DFT results

| Crystal | Space group | Case | Functional | Remark | Result | experimental value |
|---|---|---|---|---|---|---|
| SrSeS | No. 63 | - | HSE06+D3 | - | theoretical bandgap energy 1.65 eV | - |
| VGa | No. 65 | - | N12-SX | - | DOS within ~0.2 eV of E_F 0.357 states/eV per atom; mean Fermi velocity ⟨v_F⟩ 6.720 10⁵ m/s | - |
| YPt3B2 | No. 191 | - | r²SCAN-L | - | DOS within ~0.2 eV of E_F 0.624 states/eV per atom | - |
| L12 Ni3Al | - | (001) in-plane biaxial strain of -0.8% | MS0 | - | DOS within ~0.2 eV of E_F 0.375 states/eV per atom; mean Fermi velocity ⟨v_F⟩ 3.604 10⁵ m/s; electron spin polarization in an energy window around E_F -49.84 %; largest single-site spin moment (m_max) 0.384 Bohr magnetons; E_strained − E_unstrained 1.584 meV atom⁻¹; avg. in-plane stress (+ = tension) -2.799 GPa | unstrained Ni3Al (cubic Cu3Au type (L1_2), Pm-3m): ordered moment 0.075 μB (for Ni, magnetisation) |
| Ba2SeH2 | No. 139 | (100) in-plane biaxial strain of +0.5% | HISS | - | wavenumber of the lowest-lying optical phonon at the Brillouin zone centre (negative if imaginary) 72.41 cm⁻¹ | - |
| Mg5ZnS2Te4 | No. 8 | - | PBEsol+U | - | directionally averaged hole effective mass (harmonic mean) 0.686 m₀ | - |
| Cl | No. 14 | at 1.5 GPa | BEEF-vdW | doubtful: it relaxed to a cell whose proportions differ from the given one's by over 8% | V/N 28.2 A^3/atom | Cl (Cmce) at ambient pressure: volume 28.35 Å³/atom (100 K, diffraction) |
| CdZn7S7Se | No. 156 | - | PET-OMAD-S (machine-learned potential) | - | wavenumber of the lowest-lying optical phonon at the Brillouin zone centre (negative if imaginary) 27.74 cm⁻¹; direction-averaged lattice contribution to the thermal conductivity at 300 K 6.383 W m-1 K-1; lattice thermal conductivity perpendicular to the c axis at 300 K 7.570 W m-1 K-1; lattice contribution to the c-axis thermal conductivity at 300 K 4.009 W m-1 K-1; orientation-averaged phonon thermal conductivity at 300 K for isotopically pure material 6.704 W m-1 K-1 | - |
| Ba2SnO4 | No. 55 | - | GGA-PBEsol | - | electron band mass 0.38 m₀ | - |
| Ba2HfS2Te2 | No. 139 | - | GGA-PBEsol | - | V/N 30.2 A^3/atom | - |
| Sr2Ca2Mg2As3P | No. 8 | - | r²SCAN | - | electron band mass 0.35 m₀ | - |
| LaSF | P-6m2 | - | r²SCAN | without LO-TO splitting | top zone-centre optical mode 341 cm⁻¹ | - |
| Ru2Pt | P-62m | - | HSE | doubtful: it includes the strain energy of another functional's geometry | formation energy per atom 0.11 eV/atom | - |
| Ti4GaPb | No. 187 | - | PET-MAD-S 1.6 (machine-learned potential) | - | incompressibility 108 GPa | - |
| Pb3Sn3SeS5 | No. 8 | - | r²SCAN+rVV10 | - | Se–neighbour distance averaged over the 3 closest atoms 2.852 Å; S–neighbour distance averaged over the 3 closest atoms 2.773 Å | - |
| Mg4InNbO8 | F-43m | - | LDA | - | theoretical direct band gap 3.104 eV | - |